DFT results

1. hexagonal beryllium (Be) (P6$_3$/mmc): revPBE+D3 (remark: the same as without the splitting, since it has no polar mode) maximum Gamma-point phonon wavenumber with the LO-TO correction 807 cm-1
2. Li3BO3 (P21/c): LDA a-axis length 3.161 angstrom, b-axis length 9.034 angstrom, c-axis length 8.150 angstrom, interaxial angle β 100.60 deg
3. fayalite (ferrous orthosilicate): AM05 (remark: in its own antiferromagnetic order) magnetic moment per atom 0.00 μB per atom
4. monoclinic Li2 Mo1 O6 Te1 (P2$_1$/c), structure from r2SCAN relaxation: PBE0 calculated minimum direct band gap 5.10 eV
5. rock-salt lithium bromide: PBEsol bulk modulus B 29 GPa [experiment: bulk modulus = 23.8 GPa (rocksalt, 293 K)]
6. cubic indium(III) oxide: revPBE rigidity modulus μ of the isotropic aggregate 55.1 GPa, aggregate Young's modulus 145 GPa, effective isotropic Poisson ratio 0.319, elastic stiffness constant C$_{11}$ 211 GPa, elastic stiffness constant C$_{12}$ 95.3 GPa, elastic stiffness constant C$_{13}$ 95.3 GPa [experiment: In2O3 (phase not stated): Young's modulus = 160.03 GPa (film, 298 K, crystallised by plasma bombardment at -800 V bias, on glass, 30 nm indentation depth, nanoindentation)]
7. triclinic niobium pentaiodide (NbI$_5$) (P$\bar{1}$): r2SCAN-L E$_{form}$ -0.53 eV per atom [experiment: NbI5 (phase not stated): formation enthalpy = -270 kJ/mol (298 K)]
8. monoclinic As1 Cs3 Nb2 Se11 (Cc): r2SCAN+rVV10 a-axis length 15.275 angstrom, b-axis length 13.748 angstrom, c-axis length 10.223 angstrom, interaxial angle β 98.51 deg
9. β-manganese(II) sulfide (F$\bar{4}$3m): LDA (remark: the same as without the splitting, since it is a metal in LDA) maximum Gamma-point phonon wavenumber with the LO-TO correction 464 cm-1
10. CaCl2-type calcium bromide: LDA average volume per atom 30.0 Å3/atom [experiment: volume = 32.74 Å³/atom (diffraction)]
11. orthorhombic titanium(III) oxychloride (TiOCl) (Pmmn): r2SCANh bulk modulus B 30 GPa [experiment: bulk modulus = 31 GPa (orthorhombic layered oxyhalide, ambient-pressure phase, 300 K, synchrotron x-ray powder diffraction)]
12. CuAs2O4 (P42/mbc): r2SCAN+rVV10 (remark: the highest polar mode's) TO phonon wavenumber at the Brillouin zone centre 750 cm-1
13. orthorhombic manganese sesquioxide (Mn$_2$O$_3$) (Pbca): r2SCAN+D3 spin magnetic moment of Mn 3.31 μB [experiment: ordered moment = 4.2 μB (for Mn, 2 K, neutron powder diffraction)]
14. hexagonal zirconium trichloride (ZrCl$_3$) (P6$_3$/mcm): HSE06 calculated minimum direct band gap 1.25 eV
15. C15 HfV2 (Fd-3m): rVV10 average volume per atom 16.5 Å3/atom [experiment: volume = 16.97 Å³/atom (diffraction)]
16. anti-CdCl2-type diyttrium carbide: r2SCAN a-axis length 3.619 angstrom, c-axis length 18.397 angstrom [experiment: a = 3.616, c = 17.965 Å]
17. NbRh3 (Pm-3m): vdW-DF3-opt2 a-axis length 3.868 angstrom [experiment: a = 3.857 Å (diffraction)]
18. HfAg (P4/nmm): PBE E$_{form}$ -0.12 eV per atom
19. α-Fe2O3 (R-3c): r2SCAN+rVV10 spin magnetic moment of Fe 3.69 μB [experiment: ordered moment = 5 μB (α, corundum, for Fe)]
20. pyrite-type ruthenium(IV) oxide: r2SCAN+rVV10 E$_{form}$ -1.18 eV per atom [experiment: RuO2 (P42/mnm): formation enthalpy = -72.8 kcal/mol (298 K)]
21. hexagonal gallium(III) nitride: PET-OMAD, harmonic, on a structure that the potential relaxed and DFT didn't (remark: without LO-TO splitting) maximum zone-center phonon frequency (no LO-TO splitting) 674 cm-1 [experiment: highest zone-centre phonon = 692 cm⁻¹ (300 K, inelastic x-ray scattering)]
22. tetragonal As2 Na2 O1 Ti2 (I4/mmm): r2SCAN+D4 longitudinal sound speed 5.52 km/s, v$_T$ 3.18 km/s, Debye temperature 393 K
23. RbPb2Cl5 (P21/c): rVV10 a-axis length 9.033 angstrom, b-axis length 7.999 angstrom, c-axis length 12.593 angstrom, interaxial angle β 90.18 deg
24. full-Heusler Ni$_2$TiIn: vdW-DF3-opt2 a-axis length 6.076 angstrom [experiment: a = 6.098 Å (X-ray diffraction)]
25. tetragonal Ag2 Gd1 (I4/mmm): PBE c-axis length 9.390 angstrom [experiment: a = 3.728, c = 9.296 Å (MoSi2 type, X-ray diffraction)]
26. alpha-PdSn$_2$: PBE0 a-axis length 6.546 angstrom, c-axis length 24.266 angstrom [experiment: a = 6.491, c = 24.353 Å (diffraction)]
27. orthorhombic barium bromide (Pnma), using the r2SCAN-rVV10 relaxed structure: r2SCAN0 calculated minimum direct band gap 6.35 eV
28. tetragonal lanthanum dicarbide (I4/mmm): HSEsol average volume per atom 16.6 Å3/atom [experiment: volume = 16.95 Å³/atom (diffraction)]
29. alpha-strontium metatantalate, structure from r2SCAN relaxation: QSGW with the vertex calculated minimum direct band gap 6.29 eV [experiment: band gap = 4.4 eV (orthorhombic)]
30. gillespite I (BaFeSi$_4$O$_{10}$): PBE+U average volume per atom 14.9 Å3/atom [experiment: volume = 14.19 Å³/atom (diffraction)]
31. covellite copper monosulfide, structure from r2SCAN relaxation: HISS calculated bandgap 0.00 eV
32. Ba3Gd2P4S16 (Pbcn): PBE+D3 average volume per atom 24.4 Å3/atom [experiment: volume = 24.87 Å³/atom (293 K, diffraction)]